Calculated properties

Li3N [P6/mmm], +2% biaxial strain in the (0001) plane by DFT-PBEsol => energy difference ΔE with respect to the unstrained lattice 4.011 meV atom⁻¹, average in-plane normal stress (+ tensile, − compressive) 2.835 GPa
Sr₆Pt₂Au [P-31m], -2.4% isotropic strain within the (0001) plane by DFT-PBEsol => energy difference ΔE with respect to the unstrained lattice 6.395 meV atom⁻¹, average in-plane normal stress (+ tensile, − compressive) -1.171 GPa
Sc2CuS [Cmcm] by DFT-r2SCAN => density of electronic states g(E) within roughly 0.2 eV on either side of the Fermi level 0.485 states/eV per atom
Au₄CuZnGa₂ [P4/mmm] by rMS-RPBEl => E_form -0.17 eV/atom
LaCoSiP [P4/nmm] by DFT-HSE06 => E_form -0.93 eV/atom
NpOI [P4/nmm] by rVV10 => lattice constant a 4.065 angstrom, lattice constant c 9.074 angstrom, density ρ 8.416 g/cm^3, average nearest-neighbor distance ⟨dNN⟩ 2.703 angstrom; vs lab value: a = 4.051, c = 9.193 Å (diffraction)
kagome iron germanide by PET-OMat-S (machine-learned potential) => modulus of rigidity (Hill average) 78.23 GPa, E_VRH 197.1 GPa, elastic stiffness constant C11 270.4 GPa, elastic stiffness constant C12 126.2 GPa, elastic stiffness constant C13 50.67 GPa, elastic stiffness constant C33 247.8 GPa
Ag₂MgGeSe₃Te [Cm] by DFT-PBEsol => E_form -0.35 eV/atom
Li₅HF₄ [R-3m] by DFT-r2SCAN => electron effective mass 0.74 m_e
LuRuZn4 [F-43m] by rVV10 => modulus of rigidity (Hill average) 62.59 GPa, E_VRH 159.0 GPa, elastic stiffness constant C11 196.7 GPa, elastic stiffness constant C12 74.64 GPa, elastic stiffness constant C44 63.67 GPa, isotropic Poisson ratio (VRH) 0.270
Pb₃Hg₂S₄Te [R3m], under 4 GPa pressure by DFT (LDA) => density of electronic states g(E) within roughly 0.2 eV on either side of the Fermi level 0.124 states/eV per atom
ZnSbAs [P3m1], -4.5% isotropic strain within the (0001) plane by DFT-r2SCAN => average volume per atom 20.5 Å3/atom
thallium hexachlorostannate [Fm-3m], +1.5% isotropic strain within the (001) plane by DFT (LDA) (remark: doubtful) => directional harmonic mean hole mass ⟨1/mh*⟩⁻¹ 0.751 m_e
Cs₃Ag₃P₂ [R-3m] by DFT-HSE06 => calculated direct gap Eg,dir 2.136 eV
Mg₅AgIn [P4/mmm] by MACE-MPA-0 (machine-learned potential) (remark: without LO-TO splitting) => maximum zone-center phonon frequency (no LO-TO splitting) 233 1/cm
Nb₃Co₄Ge₄ [Immm] by DFT-PBEsol => density of electronic states g(E) within roughly 0.4 eV on either side of the Fermi level 0.695 states/eV per atom, modulus of rigidity (Hill average) 97.63 GPa, E_VRH 253.9 GPa, isotropic Poisson ratio (VRH) 0.300, isotropic aggregate VP 6.187 km/s, aggregate shear-wave velocity VS 3.304 km/s
MnPtS₂ [R-3m], ferromagnetically ordered by mBEEF => total magnetic moment per atom 0.50 μB/atom
Ti₂W₂Cu₃ [P3m1] by PET-MAD-S 1.6 (machine-learned potential) => E_form 0.06 eV/atom
TaSn₂Pt₂Se₁₀ [P-3m1], +1.6% uniaxial deformation along [1-100] by HSE06+D3(BJ) => average volume per atom 21.8 Å3/atom
AlScPt2Ga2 [P-3m1] by DFT-r2SCAN => density of electronic states g(E) within roughly 0.2 eV on either side of the Fermi level 0.381 states/eV per atom
La2CdZnBi2O2 [P-4m2] by DFT-HSE06 => average volume per atom 23.2 Å3/atom
Mo₆Al₇ [R-3m] by EAM (force field) (remark: doubtful: it relaxed to a cell whose proportions differ from the given one's by over 8%) => average volume per atom 16.2 Å3/atom
Ba₄Sn₂SO₇ [C2/m] by DFT-PBEsol => compression modulus 85 GPa
Pb3O4 [P42/mbc], -1.2% uniaxial strain along [110] by PET-OMat-S (machine-learned potential) => energy difference ΔE with respect to the unstrained lattice 0.512 meV atom⁻¹, applied uniaxial stress (σ > 0 for tension) -0.699 GPa